First-principles data

* tetragonal Ni2SmB2C in I4/mmm, #139: r²SCAN density 7.55 g/cm³, energy above competing phases -37 meV/atom, states at Fermi level 0.42 per eV per atom
* rhombohedral AlSi3C3N in R3m, #160: HSE06 (remark: or more) hole mass in HSE06, in the heaviest direction 50 mₑ
* rhombohedral Zr2CO in R-3m, #166, spin-orbit: if heavy: r²SCAN phonon-limited resistivity at 300 K along the best direction in r2SCAN, with any correction for spin-orbit coupling 12.95 μΩ cm, ratio of the highest to the lowest resistivity by direction in r2SCAN, with any correction for spin-orbit coupling 3.36, phonon-limited resistivity at 77 K by Ziman's formula in r2SCAN, with any correction for spin-orbit coupling 1.42 μΩ cm, rise of the phonon-limited resistivity with temperature at 300 K in r2SCAN, with any correction for spin-orbit coupling 0.424 % per K, Drude lifetime of the electrons at 300 K in r2SCAN, with any correction for spin-orbit coupling 8.5 fs, plasma energy in r2SCAN, with any correction for spin-orbit coupling 5.85 eV
* orthorhombic B2CN in Pmma, #51: r²SCAN volume 6.3 Å³ per atom
* trigonal MoAs2Te2 in P3m1, #156: r²SCAN calculated least direct gap 1.09 eV
* monoclinic YBe2B2O7H in C2, #5: r²SCAN+rVV10 formation energy -2.85 eV per atom
* hexagonal ZnCsSb in P63/mmc, #194: r²SCAN+rVV10 bulk modulus 29 GPa
* ReB2-type RuB2 in P63/mmc, #194: HSE06+D3 volume 8.5 Å³ per atom; vs expt.: RuB2 (Pmmn): volume 8.97 Å³/atom (diffraction)
* pseudobrookite TiFe2O5: r²SCAN+U lowest optical vibration at Γ 127 cm⁻¹
* (101) triclinic VHgO3 surface in P-1, #2: r²SCAN surface energy 0.36 J/m²
* LaTiTaO6 in P312: r²SCAN electronic permittivity 4.54, lowest optical vibration at Γ -17 cm⁻¹, highest vibration at Γ, with the longitudinal shift 757 cm⁻¹
* trigonal AlGe2Te in P-3m1, #164: r²SCAN+rVV10 shear modulus 25 GPa, Young's modulus 60 GPa
* (100) triclinic Ta2KRb3Cs2O8 surface in P1, #1: r²SCAN surface energy 0.30 J/m²
* cubic NiScAs in F-43m, #216, temperature: 300: HSE06 lattice thermal conductivity in its best direction at 300 K by the Boltzmann equation in HSE06 17.21 W/(m K), mean lattice thermal conductivity with one isotope of each element at 300 K by the Boltzmann equation in HSE06 17.86 W/(m K), share of the heat-carrying phonons' scattering that is by four-phonon collisions at 300 K by the Boltzmann equation in HSE06 7.5 %, free path beyond which half of the heat is carried at 300 K by the Boltzmann equation in HSE06 31.7 nm, lattice thermal conductivity along a at 300 K by the Boltzmann equation in HSE06 17.21 W/(m K), lattice thermal conductivity along b at 300 K by the Boltzmann equation in HSE06 17.21 W/(m K)
* Mo2Ga2C in P63/mmc: r²SCAN bulk modulus 166 GPa; vs expt.: bulk modulus 139 GPa (synchrotron X-ray diffraction in a diamond anvil cell)
* rhombohedral Co5Hf in R32, #155: a learned potential, on a structure that the potential relaxed and DFT didn't volume by a learned potential, on a structure that it relaxed and DFT didn't 12.34 Å³ per atom, formation energy by a learned potential, on a structure that it relaxed and DFT didn't -0.147 eV per atom, energy above rivals by a learned potential, on a structure that it relaxed and DFT didn't 47 meV per atom
* (01-18) rhombohedral Sn4NaAs3 surface in R-3m, #166: r²SCAN work function 4.18 eV
* orthorhombic PdCuO2 in Pmmm, #47: HSE06 calculated band gap 0.90 eV
* hexagonal AlInO3 in P63/mmc, #194, temperature: 300, grain: 20, mass of: In, mass: 69.7: Boltzmann equation in PET-MAD, on a structure that the potential relaxed and DFT didn't, with In's mass set to 69.7 mean lattice thermal conductivity at 300 K by the Boltzmann equation in a learned potential, with one element's mass changed 33.00 W/(m K), lattice thermal conductivity in its best direction at 300 K by the Boltzmann equation in a learned potential, with one element's mass changed 36.22 W/(m K), lattice thermal conductivity in its worst direction at 300 K by the Boltzmann equation in a learned potential, with one element's mass changed 26.55 W/(m K), ratio of the best direction's lattice thermal conductivity to the worst's at 300 K by the Boltzmann equation in a learned potential, with one element's mass changed 1.36, mean lattice thermal conductivity with one isotope of each element at 300 K by the Boltzmann equation in a learned potential, with one element's mass changed 33.07 W/(m K), mean width of the phonons, as a share of their frequency, at 300 K by the Boltzmann equation in a learned potential, with one element's mass changed 1.01 %
* orthorhombic NiBaO3 in Pnma, #62, temperature: 300: Boltzmann equation in r²SCAN mean lattice thermal conductivity at 300 K by the Boltzmann equation in r2SCAN 15.60 W/(m K), lattice thermal conductivity in r2SCAN at 300 K in the worst direction 3.22 W/(m K), ratio of the lattice thermal conductivity in r2SCAN at 300 K in the best direction to that in the worst 12.5, mean width of the phonons, as a share of their frequency, in r2SCAN at 300 K 1.3 %, share of the lattice thermal conductivity that is tunnelling between modes at 300 K by the Boltzmann equation in r2SCAN 3.20 %
* orthorhombic GeTaS3 in Pnma, #62: r²SCAN bulk modulus 24 GPa
* hexagonal BeSc3B5 in P-62m, #189: r²SCAN+rVV10 magnetic moment 0.00 μB per atom
* ThBiSb in P4/nmm: r²SCAN+rVV10 volume 30.7 Å³ per atom
* orthorhombic HfMgSb2O8 in Immm, #71: r²SCAN formation energy -2.38 eV per atom
* monoclinic SF7B in P21/m, #11: HSE06 calculated band gap 7.68 eV
* orthorhombic FeB4O7 in Cmcm, #63: r²SCAN+U (remark: without scattering by spins) lattice thermal conductivity along a at 300 K by the Boltzmann equation in r2SCAN+U 10.12 W/(m K), lattice thermal conductivity along b at 300 K by the Boltzmann equation in r2SCAN+U 12.94 W/(m K), lattice thermal conductivity along c at 300 K by the Boltzmann equation in r2SCAN+U 9.71 W/(m K), lattice thermal conductivity in its best direction at 300 K by the Boltzmann equation in r2SCAN+U 12.94 W/(m K), mean lattice thermal conductivity with one isotope of each element at 300 K by the Boltzmann equation in r2SCAN+U 11.01 W/(m K)
* orthorhombic Sn2Pb3 in Cmcm, #63: PBEsol shear modulus 9 GPa, Young's modulus 25 GPa
* monoclinic CuLiO2 in C2/m, #12: r²SCAN bulk modulus 92 GPa
* (011) aragonite-type LaBO3 surface: r²SCAN surface energy 0.95 J/m²
* tetragonal Zn2HgMgSe4 in I-42m, #121: r²SCAN+rVV10 shear modulus 21 GPa, Young's modulus 55 GPa
* monoclinic Zn2HgSb3 in P21/c, #14, temperature: 300, mass of: Hg, mass: 112.4: Boltzmann equation in r²SCAN, with Hg's mass set to 112.4 share of the lattice thermal conductivity that is tunnelling between modes at 300 K by the Boltzmann equation in r2SCAN, with one element's mass changed 15.98 %, share of the heat-carrying phonons' scattering that is by four-phonon collisions at 300 K by the Boltzmann equation in r2SCAN, with one element's mass changed 19.4 %, free path beyond which half of the heat is carried at 300 K by the Boltzmann equation in r2SCAN, with one element's mass changed 82.4 nm, lattice thermal conductivity along a at 300 K by the Boltzmann equation in r2SCAN, with one element's mass changed 1.29 W/(m K), lattice thermal conductivity along b at 300 K by the Boltzmann equation in r2SCAN, with one element's mass changed 0.72 W/(m K), lattice thermal conductivity along c at 300 K by the Boltzmann equation in r2SCAN, with one element's mass changed 1.11 W/(m K)
* orthorhombic Hf2KCs3O6 in Ama2, #40: r²SCAN formation energy -2.69 eV per atom